Computed values

r2SCAN gives Ra2LaFeO6 (Fm-3m) (remark: not the ground state) an enthalpy of formation of -2.60 eV atom⁻¹.

r2SCAN+rVV10 predicts that rhombohedral Al₆Si₅ (aluminum silicide) (R3̄c) has an atomic volume of 19.2 Å³ per atom.

PBEsol gives HfTiNi6 (P-6m2) a min. optical phonon freq. at Γ (imag. as negative) of 120.8 cm⁻¹, a phonon-limited basal-plane resistivity at 300 K of 24.84 μΩ cm, an e-ph resistivity at 300 K (I ∥ c) of 17.32 μΩ cm, an electron-phonon mass enhancement parameter λ of 0.129 and an average distance an electron travels between collisions at 300 K of 39.95 nm.

PET-MAD-S 1.6 (machine-learned potential) predicts that monoclinic YSeF (C2/m) has an atomic volume of 21.2 Å³ per atom. In the lab, YSeF (Pnma) shows a volume of 21.28 Å³/atom (diffraction).

PBEsol predicts that chalcopyrite CuGaSe₂ has a G_Hill of 30.73 GPa, a Hill Young's modulus EH of 80.51 GPa, an elastic stiffness c11 of 96.46 GPa, an elastic stiffness c12 of 58.01 GPa, an elastic stiffness c13 of 57.89 GPa and an elastic stiffness c33 of 95.61 GPa.

mTASK predicts that cubic LiHfPdAl intermetallic (F4̄3m) has a directional harmonic mean hole mass ⟨1/mh*⟩⁻¹ of 0.556 mₑ.

HSEsol predicts that orthorhombic Al₅P₃Se₃ (Pmm2) has an atomic volume of 22.1 Å³ per atom.

HISS gives trigonal Cd₃BeS₃Te (P3m1) a me* of 0.20 mₑ.

PET-OMat-S (machine-learned potential) gives tetragonal Nb₂RuNi intermetallic (P4/mmm) (remark: without LO-TO splitting) a highest Γ-point phonon frequency of 245 cm⁻¹.

PET-MAD-S 1.6+D3(BJ) (machine-learned potential) predicts that FrAgS (Cmcm) has an atomic volume of 37.6 Å³ per atom.

LMBJ gives trigonal Ga₂BP₃ (P3m1) (-2.25% biaxial strain in the (0001) plane, other dimensions held) a calculated minimum direct band gap of 1.737 eV.

B3LYP predicts that Ba2Ag2AsP (P-6m2) has a calculated electronic band gap of 0.96 eV.